Calculated properties

SmGaSe2 in Pm by DFT-HSE06 → calculated band gap 0.00 eV
tetragonal CsCaAs in P4/nmm by DFT-PBEsol → elastic constant C33 34.46 GPa, elastic constant C44 6.83 GPa, Poisson's ratio (Hill average) 0.277, longitudinal speed of sound in a polycrystal 3.111 km/s, transverse speed of sound in a polycrystal 1.727 km/s, elastic Debye temperature 174.0 K
monoclinic HgSbP in Cm, under uniaxial strain of -1.6% in the [010] direction by rVV10 (remark: without LO-TO splitting) → highest zone-center phonon frequency 331 cm-1
tetragonal CsKH2Br4 in I422 by DFT-PBEsol → static dielectric constant 10.0
hexagonal Sc3Co in P63/mmc by DFT (LDA) (remark: doubtful: it includes the strain energy of another functional's geometry) → formation energy -0.03 eV/atom
SiP in R3m by HSE06+D3(BJ) → calculated band gap 0.84 eV; vs measured: SiP (Cmc21): band gap = 1.71 eV
hexagonal Mn3Ge, -2.25% axial strain along [0001] at fixed cross-section by MACE-MPA-0 (machine-learned potential) → energy relative to the unstrained cell 4.769 meV/atom, uniaxial stress, positive in tension -5.972 GPa
orthorhombic PbCd2S2Se in Cmc21 by PET-MAD-S 1.6 (machine-learned potential) → shear modulus (Hill average) 5.56 GPa, Young's modulus (Hill average) 16.00 GPa, Poisson's ratio (Hill average) 0.440, longitudinal speed of sound in a polycrystal 3.061 km/s, transverse speed of sound in a polycrystal 1.005 km/s, elastic Debye temperature 110.9 K
monoclinic Cs4H4S2TeSe in Cm by DFT (LDA) → volume 30.6 Å³/atom
Ge3TiO8 in P2/m by DFT-r2SCAN (remark: without LO-TO splitting) → highest zone-center phonon frequency 843 cm-1
BaCuGa2 in R-3m by DFT-PBEsol → bulk modulus 52 GPa
cubic Zn6TiO8 in Fm-3m, under uniaxial strain of +0.75% in the [111] direction by DFT-HSE06 → calculated band gap 3.28 eV